DFT results

Formula; Symmetry; System; Theory; Remark; Result; experimental value
orthorhombic TiSSe; Pnma; -; GGA-PBEsol; -; volume 20.0 Å³/atom; -
LaScPt2; Amm2; on the lattice of LaYPt2; HSE; -; "density of states within about 0.2 eV of the Fermi level 0.577 states/eV per atom; mean Fermi velocity 4.542 10⁵ m/s"; -
tetragonal Hf3ScPd2Au6; I4mm; -; GGA-PBEsol; -; "longitudinal speed of sound in a polycrystal 3.953 km/s; transverse speed of sound in a polycrystal 1.871 km/s; elastic Debye temperature 241.2 K"; -
orthorhombic Sc2Se3; Pnma; -; r²SCAN; -; volume 21.2 Å³/atom; -
rhombohedral Cu6TeSe6; R-3m; -; r²SCAN; -; volume 21.0 Å³/atom; -
orthorhombic In4PAsSb2; Pmm2; P = 1.5 GPa; r²SCAN; -; "lattice constant a 4.409 Å; lattice constant b 4.409 Å; lattice constant c 12.40 Å; density 5.571 g/cm³; mean distance to the nearest neighbour 2.674 Å; shortest distance from In to its first shell of neighbours 2.591 Å"; -
trigonal ScInN2; P3m1; [1-100] axis strained uniaxially by -3%; GGA-PBEsol; -; theoretical band gap 1.33 eV; -
trigonal YScAlN3; P3m1; [0001] axis strained uniaxially by -1%; GGA-PBEsol; -; volume 11.2 Å³/atom; -
hexagonal ZrGa2; P6/mmm; under +3% shear between [0001] and [11-20]; HSE; doubtful; mean Fermi velocity 5.564 10⁵ m/s; -
monoclinic BaAlSiN3; P2_1; -; HSEsol; -; "transverse speed of sound in a polycrystal 4.689 km/s; elastic Debye temperature 667.3 K"; -
Mg2V2I3Br5; Cm; -; r2SCAN+D3(BJ)-ATM; not the ground state; formation energy -1.52 eV/atom; -
orthorhombic Rb2Li2CaZnSe4; C222; under +2.25% shear between [010] and [001]; r²SCAN; without LO-TO splitting; highest zone-center phonon frequency 400 cm-1; -
LaVO4; I41/a; started as I41/a; BEEF-vdW; -; formation energy -3.09 eV/atom; -
tetragonal BaIrGe3; I4mm; -; MS-B86bl; -; volume 21.1 Å³/atom; -
CaCuMgSi2; I-4m2; -; TPSS; -; formation energy -0.32 eV/atom; -
CuGaSeTe; I212121; +1.6% biaxial strain in the (100) plane; r2SCAN+rVV10+SOC; -; volume 24.5 Å³/atom; -
monoclinic KAsF4; C2; -; GGA-PBEsol; -; volume 17.3 Å³/atom; -
CsKRbIrH6; F-43m; -; GGA-PBEsol; -; elastic Debye temperature 207.6 K; -
rhombohedral InGa5B2Sb8; R3m; -; GGA-PBEsol; -; volume 26.5 Å³/atom; -
MnCdTe2; P-4m2; -; PBEsol+SOC; -; "largest spin moment on one atom 4.289 μB; largest orbital moment on one atom, in size 0.027 μB"; -
trirutile-type MgTa2O6; -; -; RS-DDH; -; theoretical band gap 4.91 eV; band gap = 4.28 eV (absorption edge in optical transmission)
orthorhombic In2Ga2P3As; Cmm2; -; r²SCAN; -; theoretical band gap 1.04 eV; -
monoclinic YO2; C2/m; -; GGA-PBEsol; -; formation energy -3.06 eV/atom; -
tetragonal LaZnIn2; P4/mmm; -; AM05; -; formation energy -0.37 eV/atom; -